formula, space group, system, observed, method, remark, result
Lu4TiN5, Immm, -, -, r²SCAN, -, bulk modulus 202 GPa
In31RuP32, "Cmm2, orthorhombic", -, -, r2SCAN+rVV10, -, V/N 25 Å³/atom
AlB2-type CaGa2, P6/mmm, (0001) surface, -, r²SCAN, -, surface energy σ 1.0 J/m²
NiSr8Ba7O16, "C2/m, monoclinic", -, -, r²SCAN, the magnetic order is undecided, maximum magnetic moment on an individual atom 1.65 μ_B; saturation magnetization 0.04 T; min(E_non-FM) − EFM 0.0 meV per magnetic atom
Au2SrGe2, "I4/mmm, tetragonal", -, -, r2SCAN+rVV10, -, formation energy per atom -0.5 eV atom⁻¹
USbTe, "P4/nmm, tetragonal", -, "ordered moment 1.93 μB (tetragonal P4/nmm, single crystal, for U, magnetization), saturation moment per atom 0.6433 μB (2 K, vibrating-sample magnetometry)", r2SCAN+rVV10, the magnetic order is undecided, maximum magnetic moment on an individual atom 2.62 μ_B; saturation magnetization 0.37 T; abs(P(EF)) 77 %; min(E_non-FM) − EFM 3 meV per magnetic atom
MoSc3N4(100) surface, "I-43m, cubic", -, -, r2SCAN+rVV10, -, IP 2.9 eV
double perovskite CuBiCs2Cl6(111) surface, "Fm-3m, cubic", -, -, r2SCAN+rVV10, may be polar, surface energy σ 0.3 J/m²
Ag2BaGeS4, "I-42m, tetragonal", -, -, r2SCAN+rVV10, -, particle elongation (Gibbs–Wulff construction) 1; flatness of the minimum-surface-energy crystal shape 1.006; area fraction of the dominant facet family in the Wulff shape 39 %; average surface energy of the equilibrium crystal shape 0.55 J/m²; E_form (5 nm NP) -0.830 eV atom⁻¹; Wulff shape sphericity Ψ 0.91
wurtzite-stannite MgCu2SiSe4, -, -, -, a search for surface states (r2SCAN), -, calculated surface band gap 1.35 eV
ordered In0.5Ga0.5Se0.5S0.5, "P-3m1, trigonal", -, -, HSE, -, calculated smallest direct gap 2.08 eV; calculated band-gap energy (incl. SOC) 2.07 eV; ρ_calc 4.34 g/cc; energy relative to competing phases 41 meV/atom
Hf4Al3, P6/mmm, -, -, r2SCAN+rVV10, -, formation energy per atom -0.4 eV atom⁻¹
lakargiite (calcium zirconate), -, "(010) face, on: cation", -, r²SCAN, -, Ead of CO on a metal(loid) cation -0.42 eV
SnPdLa(101) surface, "Pnma, orthorhombic", -, -, RPBE, -, ΔE_H (RPBE) -0.33 eV; energy of adsorption of OH (GGA-RPBE) -1.43 eV; RPBE adsorption energy of H relative to that of OH 1.10 eV
silver selenide (Ag2Se), "Pnma, orthorhombic", -, -, r²SCAN, -, bulk modulus 63 GPa
TaLaN3, "P21/c, monoclinic", -, -, r²SCAN, -, ρ_calc 8.79 g/cc; energy relative to competing phases 59 meV/atom; crystal binding energy relative to isolated atoms 6.62 eV atom⁻¹
fluoranil (C6O2F4), "P21/c, monoclinic", (20-1) face, -, r2SCAN+rVV10, -, surface energy σ 0.1 J/m²
Dy2RuGe2, C2/m, (001) surface, -, r²SCAN, -, work function 3.3 eV
ReAg24P23S24, "P1, triclinic", -, -, r2SCANh, -, formation energy per atom -0.1 eV atom⁻¹
anti-CdI2-type dititanium oxide(0001) surface, "P-3m1, trigonal", slab: large, -, r²SCAN, -, r²SCAN adsorption energy of CO -1.868 eV
AlCoMn(110) surface, "I4mm, tetragonal", -, -, r²SCAN, -, surface energy σ 1.9 J/m²
LaBaSi2, "Cmcm, orthorhombic", -, -, r²SCAN, -, G 33 GPa; modulus of elasticity in tension 79 GPa
Li2ZnGeO4, Pc, -, -, r²SCAN, -, formation energy per atom -2.0 eV atom⁻¹
T2-MgAl2C2, P-3m1, -, -, HSE, -, n-type Fermi surface complexity factor Nv*K* from HSE06 6.2; smallest principal electron effective mass (HSE06) 0.33 m_0; HSE06 electron effective mass along the heaviest direction 0.46 m_0; smallest HSE06 direct gap between the first and second conduction bands near the band edge 2.06 eV; assured HSE06 conduction-band complexity factor 6.2; assured conduction-band density of states effective mass at the HSE06 level 1.24 m_0